Nb₅W (#65) by B3LYP → formation energy from the elements -0.03 eV/atom
CsBi₂CuS₄ (#63) by HSE → calculated smallest valence-to-conduction band separation at the same k-point 1.17 eV
CuPN₂ (#122) by r²SCAN → lattice thermal conductivity anisotropy ratio κ_max/κ_min at 300 K (BTE, r2SCAN) 1.29, smallest principal value of the lattice thermal conductivity tensor at 300 K calculated with the r²SCAN functional 13.20 W/(m·K), average phonon linewidth-to-frequency ratio at 300 K from the Boltzmann transport equation with r2SCAN 2.4 %, lattice thermal conductivity along the most conductive direction at 300 K (BTE, r2SCAN) 16.94 W/(m·K), phonon mean-free-path at a normalised accumulated thermal conductivity of 0.5 at 300 K (Peierls–Boltzmann equation, r²SCAN) 283.9 nm, r2SCAN-BTE orientationally averaged lattice thermal conductivity at 300 K in the isotopically pure limit 14.48 W/(m·K)
inverse spinel MgIn₂S₄ (#74) by r²SCAN+rVV10 → calculated VBM–CBM gap 1.56 eV
Ca₂MgTl₃ (#123) by GGA-PBEsol → average volume per atom 26.2 Å³ per atom
RuSi₄P₄ (#1) by r²SCAN → average volume per atom 16.8 Å³ per atom
OsBeGe (#107) by r²SCAN → calculated smallest valence-to-conduction band separation at the same k-point 1.55 eV
LiMo2Te4F (P63/mmc) by an independent-particle absorption spectrum (r²SCAN+rVV10, shifted to HSE06's gap) → maximum theoretical power conversion efficiency (PCE) of a solar absorber layer 50 nm thick 22.9 %, Δn(589 nm) 1.663, index of refraction at 589 nm 4.46, calculated offset of the absorption edge above Eg 0.11 eV
SrCaPb₂S₄ (#99) by r²SCAN → formation energy from the elements -1.55 eV/atom
KTa2S4 (Pmm2) by r²SCAN+rVV10 → ħω_p,max − ħω_p,min 2.67 eV
Ge₃(PO₄)Cl₃ (#146) by the Bethe-Salpeter equation (on r²SCAN's bands) → total oscillator strength per unit volume of the lowest-energy bright exciton 0.61 per nm³, singlet–triplet energy gap ΔEST 834.5 meV, Eb^BSE (lowest singlet exciton) 0.984 eV, energy separation from S1 to the first bright excitonic state 0.000 meV
Li₃ZnGa₂ (#141) by r²SCAN, from the optical spectrum → Drude plasma frequency 5.70 eV
ScCr2Ga (Fm-3m), double counting: following, kelvin: 600 by PBEsol+DMFT at 600 K, paramagnetic → DMFT spectral gap in the paramagnetic state 0.0 eV, maximum persistent local moment μ_loc (one Cartesian component, paramagnetic DMFT) 3.6 μ_B, maximum root-mean-square z component of the instantaneous local moment in DMFT 3.81 μ_B
LuRu₂Si₂ (#139) by r²SCAN → total magnetic moment per atom 0.00 μB/atom
SrAcTl₂ (#225) by GGA-PBE → formation energy from the elements -0.40 eV/atom
Ba₂SnI₆ (#157) by r²SCAN+rVV10 → formation energy from the elements -1.55 eV/atom
Tl₄SnO₄ (#88) by r²SCAN → formation energy from the elements -0.95 eV/atom
LaZn3P3 (P63/mmc) by r²SCAN+rVV10 → density ρ 5.02 g/cm³, energy relative to competing phases 14 meV atom⁻¹, energy of cohesion 3.59 eV/atom
LiPdH (#187), element: Pd by a learned potential, harmonic, on a structure that the potential relaxed and DFT didn't → lowest zone-center optical phonon frequency (MLIP, imaginary shown as negative) 191 cm⁻¹, ML-potential frequency of the top Gamma-point phonon excluding the LO shift 1219 cm⁻¹, phonon ω_min over cell-doubling q (ML potential, < 0 if imaginary) 47 cm⁻¹, frequency of the most unstable phonon mode with a machine-learned interatomic potential (negative, or 0 if all modes are stable) 0 cm⁻¹, MLIP maximum phonon frequency 1411 cm⁻¹, ⟨ωph⟩ (ML potential) 492 cm⁻¹
PdTe2 (P-3m1) by r²SCAN → average volume per atom 25.1 Å³ per atom [expt.: volume = 23.90 Å³/atom (113 K, diffraction)]
Ti₄AlSiC₂ (#187) by r²SCAN → density ρ 4.21 g/cm³, energy of cohesion 6.10 eV/atom, electronic DOS g(EF) 0.373 per eV per atom
NaZnInCl₄ (#62) by HSE → calculated smallest valence-to-conduction band separation at the same k-point 4.66 eV
In₂(CH₃)₄(B₁₂H₁₂) (#2) by r²SCAN+rVV10 → maximum zone-center phonon frequency without the nonanalytic correction 3164 cm⁻¹, frequency of the most intense Raman mode in the 700–1400 cm⁻¹ range 758 cm⁻¹, Raman efficiency of the most intense line between 700 and 1400 cm⁻¹ 141.4 10⁻⁹ per cm and steradian, differential Raman cross-section per unit volume summed over all non-LO lines between 700 and 1400 cm⁻¹ 367.4 10⁻⁹ per cm and steradian, fraction of the full spectrum's integrated Raman intensity due to the strongest line from 700 to 1400 cm⁻¹ 9 %
SrHfO₃ (#127) by r²SCAN → formation energy from the elements -3.64 eV/atom [expt.: SrHfO3 (Pnma): formation enthalpy = -426.26 kcal/mol, or -3.6969 eV/atom (298 K)]